DFT results

HfNbTiN3 (space group I4mm) by DFT (r2SCAN) → V/N 10.8 Å³/atom
otavite (CdCO3) (space group R-3c), at 6 GPa by PET-OMAD-S (machine-learned potential) → V/N 10.8 Å³/atom; vs observed: CdCO3 (R-3c) at ambient pressure: volume 11.39 Å³/atom (diffraction)
ordered HgSe0.5S0.5 (space group P-4m2) by Stillinger-Weber (force field) → V/N 26.6 Å³/atom
InNaS2 (space group R-3m) by PET-OMAD-S (machine-learned potential) → V/N 20.8 Å³/atom; vs observed: volume 20.76 Å³/atom (diffraction)
zinc-blende BN, +1.5% biaxial strain in the (001) plane by DFT (PBEsol) → V/N 6.0 Å³/atom; vs observed: unstrained BN (F-43m): volume 5.91 Å³/atom (diffraction)
rock-salt BaTe, at 3 GPa by PBE+D3(BJ) → V/N 39.0 Å³/atom; vs observed: BaTe (Fm-3m) at ambient pressure: volume 42.62 Å³/atom (diffraction)
B2 AuSc by DFT-LDA → V/N 18.3 Å³/atom; vs observed: volume 19.14 Å³/atom (diffraction)
AlB2-type HfB2 by DFT-LDA → V/N 9.5 Å³/atom; vs observed: volume 9.90 Å³/atom (diffraction)
cristobalite-type BAsO4 (space group I-4), at 6 GPa by MS2 → V/N 10.4 Å³/atom; vs observed: BAsO4 (I-4) at ambient pressure: volume 11.26 Å³/atom (diffraction)
WVCP (space group R3m) by DFT (PBE) → V/N 12.2 Å³/atom
ordered ZnS0.5Te0.5 (space group P-4m2), +1.5% biaxial strain in the (001) plane by LAK → V/N 25.4 Å³/atom
defect chalcopyrite Ga2HgTe4 by DFT (PBE) → V/N 33.6 Å³/atom
γ-CuBr (space group F-43m) by GFN1-xTB (tight binding) → V/N 24.5 Å³/atom; vs observed: volume 23.03 Å³/atom (diffraction)
ZnBeSeTe (space group R3m) by DFT (PBEsol) → V/N 22.2 Å³/atom
delafossite InAgO2 (space group R-3m), at 8 GPa by DFT (PBEsol) → V/N 13.7 Å³/atom; vs observed: InAgO2 (R-3m) at ambient pressure: volume 14.63 Å³/atom (diffraction)
Nb2SiAs (space group P63/mmc) by PET-OMAD-S (machine-learned potential) → V/N 17.2 Å³/atom